According to PET-OMAD-S (machine-learned potential), orthorhombic ordered Ba0.75Ca0.25Se [Cmmm, no. 65] (remark: without LO-TO splitting) has a highest zone-center phonon of 164 cm⁻¹.

At the PET-OMat-S (machine-learned potential) level, rhombohedral In4B3Sb3As4 [R3m, no. 160] (remark: without LO-TO splitting) shows a highest zone-center phonon of 592 cm⁻¹.

At the r²SCAN+rVV10 level, Sn2S2SeTe [P3m1] (remark: without LO-TO splitting) shows a highest zone-center phonon of 316 cm⁻¹.

At the MACE-MPA-0 (machine-learned potential) level, tetragonal Sc-Ti-Ag compound ScTi3Ag4 [I4mm, no. 107] (remark: without LO-TO splitting) shows a highest zone-center phonon of 260 cm⁻¹.

At the r²SCAN+D3(BJ) level, tetragonal MgGa2SiN4 [I-42m, no. 121] (remark: without LO-TO splitting) shows a highest zone-center phonon of 817 cm⁻¹.

According to DFT (PBEsol), Zr2Ir3In2 [R-3m] (remark: without LO-TO splitting) has a highest zone-center phonon of 209 cm⁻¹.

At the DFT (r2SCAN) level, hexagonal potassium gold copper telluride (K2AuCuTe2) [P-6m2, no. 187] (remark: without LO-TO splitting) shows a highest zone-center phonon of 146 cm⁻¹.

According to PET-OMAD-S (machine-learned potential), tetragonal gallium vanadium oxide (GaVO4) [I-4, no. 82] (remark: without LO-TO splitting) has a highest zone-center phonon of 978 cm⁻¹.

At the PET-MAD-S 1.6 (machine-learned potential) level, stannite Cu2HgSnTe4 (+2.25% biaxial strain in the (001) plane, other dimensions held) (remark: without LO-TO splitting) shows a highest zone-center phonon of 171 cm⁻¹.

At the HSE03 level, cubic titanium aluminum carbide (Ti3AlC) [Pm-3m, no. 221] (+2.4% biaxial strain in the (001) plane) (remark: without LO-TO splitting) shows a highest zone-center phonon of 736 cm⁻¹.

According to WC, tetragonal copper oxide (CuO) [P4_2/mmc, no. 131] (-1.6% uniaxial strain along [100]) (remark: without LO-TO splitting) has a highest zone-center phonon of 546 cm⁻¹. In the lab, unstrained CuO (monoclinic (tenorite), C2/c) shows a highest zone-centre phonon of 625 cm⁻¹ (powder, 300 K, Raman spectroscopy).

According to rev-vdW-DF2, tetragonal barium selenide (BaSe3) [P4/mbm, no. 127] (remark: without LO-TO splitting) has a highest zone-center phonon of 182 cm⁻¹.

According to MACE-MPA-0+D3(BJ) (machine-learned potential), monoclinic gallium chloride (GaCl) [C2/m, no. 12] (+3.6% shear strain between [100] and [010]) (remark: doubtful: it relaxed to a cell whose proportions differ from the given one's by over 8%; without LO-TO splitting) has a highest zone-center phonon of 326 cm⁻¹.

At the DFT (r2SCAN) level, tetragonal Sr4GeSe5 [I4, no. 79] (on the lattice of Ca4GeSe5) (remark: without LO-TO splitting) shows a highest zone-center phonon of 207 cm⁻¹.

According to DFT (LDA), rhombohedral Sc2GeSe4 [R-3m, no. 166] (remark: without LO-TO splitting) has a highest zone-center phonon of 288 cm⁻¹.

At the DFT (r2SCAN) level, orthorhombic tantalum nickel germanide (TaNiGe) [Pnma, no. 62] (remark: without LO-TO splitting) shows a highest zone-center phonon of 305 cm⁻¹.